Calculated properties

| crystal | symmetry | measured | functional | mean atomic volume [Å³/atom] |
|---|---|---|---|---|
| Gd3NiSb3 | #44 | - | r²SCAN | 27.0 |
| delafossite CuScO2 | R-3m | volume = 12.75 Å³/atom (diffraction) | HSE06 | 12.8 |
| La2Sn2O5S2 | I4/mmm | - | r²SCAN | 17.6 |
| MgCu2Sn | #225 | - | r²SCAN | 15.9 |
| CaGe3Se4 | #1 | - | B3LYP | 28.1 |
| Ge3Si | #26 | - | HSE06 | 22.1 |
| AsP7 | #6 | - | HSE06 | 21.3 |
| LaZnSb2 | #14 | - | optB86b-vdW | 26.6 |
| beta-Be3N2 | - | Be3N2 (Ia-3): volume = 6.75 Å³/atom (diffraction) | r²SCAN+rVV10 | 6.8 |
| RuP4 | C2/c | RuP4 (P-1): volume = 15.44 Å³/atom (diffraction) | r²SCAN | 15.5 |
| Y3Ga2Ge2 | Immm | - | r²SCAN | 22.0 |
| Ca4ZnSi7 | P-6m2 | - | r²SCAN | 20.5 |
| LiPtH | #187 | - | r²SCAN+rVV10 | 11.0 |
| K2GaAlSn4 | #4 | - | r²SCAN | 29.3 |
| Fe4Co8Ga3Si | R-3m | - | r²SCAN | 11.3 |
| Ge2Si | #138 | - | r²SCANh | 22.4 |
| Mo2SiSe2S4 | #12 | - | optB86b-vdW | 18.9 |
| OsGaP | Aea2 | - | r²SCAN | 14.8 |
| TaSbO4 | #14 | TaSbO4 (Pnna): volume = 13.37 Å³/atom (diffraction) | HSE06 | 14.5 |
| full-Heusler ScCo2Sn | - | volume = 14.81 Å³/atom (diffraction) | r²SCAN | 15.0 |
| AgCdZnAlTe4 | #82 | - | r²SCAN | 31.2 |
| β-Sr2SiO4 | - | - | r²SCAN | 14.0 |
| Hf2TiNbN4 | I-4m2 | - | r²SCAN | 10.9 |
| Ru2Te5 | #60 | - | r²SCAN+rVV10 | 23.6 |